First-principles data

Compound & Space group & Case & Method & Remark & Result & measured \\
\hline
Bi3O5 & #12 & - & DFT (r2SCAN) & - & mean atomic volume 16 Å³ per atom & - \\
AlZnAu2 & #99 & - & DFT (r2SCAN) & - & bulk elastic modulus 115 GPa & - \\
GaMn3Cr2 & #123 & - & DFT (r2SCAN) & - & bandwidth of hyperbolic dispersion 0.00 eV; C* value in CIELAB colour space 4; lightness index L* 72; CIE a* 4; b* value 0.0; minimum ħω_p over polarizations 2.62 eV & - \\
L12 Au3Cu & - & start: PBEsol & G₀W₀@PBEsol & - & inelastic lifetime τ of 2 eV electrons from PBEsol-based G0W0 14.5 fs; PBEsol+G₀W₀ inelastic mean free path (IMFP) of 2 eV electrons 21.6 nm; hole lifetime at 2 eV (G0W0 on PBEsol) 14.6 fs; hole inelastic mean free path at 2 eV (G0W0 on top of PBEsol) 2.7 nm; PBEsol+G₀W₀ inelastic mean free path (IMFP) of 5 eV electrons 4.2 nm & - \\
KScO2 & R-3m & - & DFT (r2SCAN) & - & crystal density 3.53 g/cc; energy above the convex hull of competing phases -108 meV per atom; cohesive energy of the solid 5.66 eV per atom & density = 3.46 g/cm³ (α-NaFeO2 type, powder) \\
BeCdSe2 & #122 & (1 0 2) surface & DFT (r2SCAN) & - & surface energy γ 0.4 J/m2 & - \\
inverse trirutile WCr2O6 & - & - & DFT (r2SCAN) & - & crystal density 6.85 g/cc; energy above the convex hull of competing phases -14 meV per atom; cohesive energy of the solid 5.95 eV per atom & density = 6680 kg/m³ \\
Cu5FeSc6 & #71 & - & DFT (r2SCAN) & - & mean atomic volume 17 Å³ per atom & - \\
La4O4Se3 & #38 & - & DFT (r2SCAN) & - & enthalpy of formation -3.1 eV per atom & - \\
Ta2AsS10 & #18 & - & DFT (r2SCAN) & - & high-frequency dielectric constant ε∞ (r2SCAN) 5.41 & - \\
BeZnGe2N4 & #7 & - & DFT (r2SCAN) & - & enthalpy of formation -0.5 eV per atom & - \\
Ta7LuO19 & #188 & - & r2SCANh & - & enthalpy of formation -3.2 eV per atom & - \\
Ga4GeSb2Te & #82 & - & hybrid DFT (HSE06) & - & calculated Eg (direct) 0.99 eV & - \\
Y2SrO4 & #62 & - & DFT (r2SCAN) & - & lattice thermal conductivity κa at 300 K from r2SCAN BTE calculations 3.09 W/mK; κL along b at 300 K (r2SCAN, phonon BTE) 7.18 W/mK; κL along c at 300 K (r2SCAN-BTE) 2.91 W/mK; r2SCAN BTE mean free path Λ50 at 50% thermal conductivity accumulation at 300 K 18.9 nm; average lattice thermal conductivity κL at 300 K without isotope scattering (Boltzmann transport equation, r2SCAN) 4.40 W/mK; τ_4ph⁻¹/τ_tot⁻¹ for heat-carrying modes (r2SCAN-BTE, T = 300 K) 10.9 % & thermal conductivity = 7.6 W/(m K) (polycrystal, 99% dense, 300 K, laser flash with DSC heat capacity) \\
Al5NbTi2 & #123 & - & DFT (r2SCAN) & - & bulk elastic modulus 127 GPa & - \\
ScTe5 & #2 & - & DD-r2SCANH with spin-orbit coupling & - & excess of the smallest direct bandgap over the fundamental bandgap at the DD-r2SCANH level 0.14 eV & - \\
Al4NiSr & #63 & (1 3 0) surface, NSP calculation & DFT (r2SCAN) & perhaps lowered by a distortion & surface energy γ 1.0 J/m2 & - \\
Ge2Se3 & #164 & (0001) surface & r2SCAN+rVV10 & - & surface energy γ 0.2 J/m2 & - \\
orthorhombic CoLa2O4 & #64 & - & DFT (r2SCAN) & - & largest atom-resolved magnetic moment 2.38 μ_B; magnetisation μ0M 0.00 T; lowest energy among non-FM spin configurations, referenced to FM -101 meV per magnetic atom & ordered moment = 2.9 μB (for Co) \\
LaCuTeS & P21/c & (110) surface & r2SCAN+rVV10 & - & surface energy γ 0.8 J/m2 & - \\
Ga9Rh3Y2 & #63 & (3 1 0) surface & DFT (r2SCAN) & - & surface energy γ 1.4 J/m2 & - \\
chalcopyrite SnBeP2 & - & - & Boltzmann equation in r2SCAN & - & κL,max/κL,min at 300 K (r2SCAN, BTE) 1.12; lattice contribution to the thermal conductivity along the least conducting axis at 300 K, calculated by solving the BTE with the r²SCAN functional 33.02 W/mK; mean relative phonon linewidth at 300 K (r2SCAN) 0.3 %; Tr(κL)/3 at 300 K from DFT (r2SCAN) and the Boltzmann transport equation 35.64 W/mK & - \\
Zr5GeSb3 & #193 & - & DFT (r2SCAN) & - & crystal density 7.78 g/cc; energy above the convex hull of competing phases -21 meV per atom; cohesive energy of the solid 5.33 eV per atom; electronic density of states at the Fermi level N(EF) 0.49 per eV per atom & - \\
BiPb2Ba3O9 & #2 & - & DFT (r2SCAN) & - & crystal density 8.14 g/cc; energy above the convex hull of competing phases 0 meV per atom; cohesive energy of the solid 4.59 eV per atom; electronic density of states at the Fermi level N(EF) 0.07 per eV per atom & - \\